compound & space group & case & experiment & method & remark & result \\
\hline
Cs2KYBr6 & P4/mmm & P4/mmm order with 33% unlike pairs & - & DFT-HSE06 & - & density 3.436 g/cm³; mean distance to the nearest neighbour 3.030 Å \\
rhombohedral Ba$_2$BiTaO$_6$ & - & at 2 GPa & - & DFT-PBEsol & - & onset of strong absorption (10 per μm) 3.086 eV; reflectance at 589 nm 19.49 %; refractive index at 589 nm 2.581; extinction coefficient at 589 nm 0.000; refractive index at 193 nm 1.914; extinction coefficient at 193 nm 1.316 \\
FeCu$_2$Ga$_3$ & P4/mmm, No. 123 & - & - & DFT-PBEsol & - & formation energy -0.1 eV/atom \\
MoPt$_5$Cu$_4$ & P4/mmm, No. 123 & - & - & PET-OMat-S (machine-learned potential) & - & formation energy -0.2 eV/atom \\
carbon dioxide & Pbcn, No. 60 & - & - & HSE06+D3 & - & electron effective mass 0.71 m_e \\
W2Au & I4/mmm & - & - & OFR2 & doubtful: it includes the strain energy of another functional's geometry & formation energy 0.4 eV/atom \\
Fe$_5$PdNi$_6$ & Cmmm, No. 65 & -3% uniaxial strain along [100] & - & EAM (force field) & - & energy relative to the unstrained cell 1.590 meV/atom; uniaxial stress, positive in tension -1.187 GPa \\
SbGaO$_3$ & R3m, No. 160 & - & - & HSE06+BSE & - & refractive index at 589 nm with excitons 2.314 \\
lead diphosphate & C2/m, No. 12 & - & Pb2P2O7 (P-1): volume = 13.86 Å³/atom (diffraction) & DFT-r2SCAN & - & volume 15 Å³/atom \\
Ru2Mo2Si3Ge & P4mm & - & - & r2SCAN+rVV10 & - & formation energy -0.3 eV/atom \\
NbNi2Zn3 & P4/mmm & - & - & DFT-PBEsol & without LO-TO splitting & highest zone-center phonon 256 cm-1 \\
rock-salt InP & Fm-3m & +2.4% uniaxial strain along [110] & - & r2SCAN+D3(BJ) & - & density of states within about 0.2 eV of the Fermi level 0.494 states/eV per atom; mean Fermi velocity 6.989 10⁵ m/s; uniaxial stress, positive in tension 2.636 GPa \\